Simulation summary

Task: estimate the PET-MAD-S 1.6 (machine-learned potential) result for monoclinic Sc$_2$Al$_3$BN$_6$ (No. 8) (remark: without LO-TO splitting).
Answer: top optical phonon 888 cm⁻¹

Task: estimate the AM05+U result for orthorhombic MnAl$_2$Te$_4$ (No. 42) (biaxial ε$_∥$ = -0.8%, (001) plane).
Answer: largest spin moment on one atom 4.493 μB

Task: estimate the PET-OMAD-S (machine-learned potential) result for trigonal CdHgTe$_2$ (No. 156) ([11$\bar{2}$0] axis strained by +1%, remaining dimensions unchanged) (remark: without LO-TO splitting).
Answer: top optical phonon 140 cm⁻¹

Task: estimate the r2SCAN+D3(BJ) result for orthorhombic In$_3$AlP$_3$As (No. 47).
Answer: density of states within about 0.2 eV of the Fermi level 0.498 states/eV per atom

Q: What does PBE give for trigonal CrCdSTe (No. 156) (constrained to the CrMnSTe lattice)?
A: The density of states within about 0.2 eV of the Fermi level is 0.508 states/eV per atom, the mean Fermi velocity is 2.385 10⁵ m/s, the spin polarisation near the Fermi level is 28.17 % and the largest spin moment on one atom is 2.578 μB.

Q: What does PBE0@PBE give for orthorhombic In$_2$AlP$_2$As (No. 44) (constrained to the In$_2$GaP$_2$As lattice)?
A: The computed band gap is 2.43 eV.

Task: estimate the PET-OMAD-S (machine-learned potential) result for Cd4NSbBr2 (I-4m2).
Answer: energy of formation -0.01 eV per atom

Q: What does PBE give for orthorhombic MnNiGe ([010] axis strained by +3.6%, remaining dimensions unchanged)?
A: The mean distance to the nearest neighbour is 2.417 Å, the shortest distance from Mn to its first shell of neighbours is 2.551 Å and the longest distance from Mn to its first shell of neighbours is 3.218 Å.

Task: estimate the PBE result for NiAsSe (P213) (at 8 GPa).
Answer: volume 15.8 Å³ per atom
Experiment gives NiAsSe (P213) at ambient pressure a volume of 16.66 Å³/atom (diffraction).

Task: estimate the r²SCAN result for hexagonal Au$_2$Pt (No. 194) (remark: doubtful: it includes the strain energy of another functional's geometry).
Answer: energy of formation 0.14 eV per atom

Task: estimate the PET-OMat-S (machine-learned potential) result for rhombohedral InGa$_3$P$_4$ (No. 160) (ε_[1$\bar{1}$00] = +2.4%, uniaxial).
Answer: volume 22.5 Å³ per atom

Q: What does PBEsol give for orthorhombic CoFe (No. 65)?
A: The density is 8.760 g/cm³, the mean distance to the nearest neighbour is 2.410 Å, the lattice constant a is 2.778 Å, the lattice constant b is 3.976 Å, the lattice constant c is 3.940 Å and the shortest distance from Co to another atom is 2.410 Å.
Experiment gives CoFe (phase not stated) a density of 8031 kg/m³.